Simulation summary

Task: estimate the r2SCAN meta-GGA result for AlBeB (F-43m).
Answer: theoretical band gap 0.00 eV

Q: What does PBEsol+U+V give for Ni4CuO5 (C2/m) (element: Ni)?
A: The mean U by linear response is 7.64 eV, the mean V to the ligands by linear response is 0.75 eV and the d share of the valence-band top by PBEsol+U+V is 16 %.

Q: What does DFT (PBE) give for hcp Ge?
A: The net magnetic moment is 0.00 μB/atom.

Q: What does DFT (PBE) give for W3B16 (P3m1)?
A: The net magnetic moment is 0.00 μB/atom.

Task: estimate the r2SCAN+U result for TiVF6 (Fm-3m).
Answer: density 2.95 g/cm³

Q: What does r2SCAN meta-GGA give for RbFeC3N3 (R3m)?
A: The density is 2.96 g/cm³, the energy above competing phases is 31 meV/atom and the cohesive energy is 5.51 eV/atom.

Task: estimate the r2SCAN meta-GGA result for Ti2Mg2C (P-3m1) (spin-restricted).
Answer: density 3.11 g/cm³, cohesive energy 4.53 eV/atom and states at Fermi level 0.46 per eV per atom

Q: What does optB86b-vdW give for rhombohedral BiAgSe2?
A: The volume is 24.6 Å³/atom.
In experiments on BiAgSe2 (R-3m), the volume is 24.77 Å³/atom (diffraction).

Task: estimate the PET-MAD result for Y4Ni4Si7 (Cmcm) (temperature: 1600).
Answer: mean linear thermal expansion from 300 K to 1600 K in dynamics under a universal potential 12.8 10⁻⁶/K and largest less least expansion among the cell's axes, from 300 K to 1600 K, in dynamics under a universal potential 2.8 10⁻⁶/K

Q: What does r2SCAN meta-GGA give for LuHoS3 (R32)?
A: The density is 5.95 g/cm³ and the energy above competing phases is 17 meV/atom.

Task: estimate the r2SCAN meta-GGA result for Hf7Zr2Se (P-6m2).
Answer: volume 22.2 Å³/atom

Q: What does r2SCAN meta-GGA give for WNiBa2O6 (R-3m)?
A: The theoretical least direct gap is 2.57 eV.
Experimentally, WNiBa2O6 (Fm-3m) has a band gap of 3.2 eV (powder, UV-visible diffuse reflectance).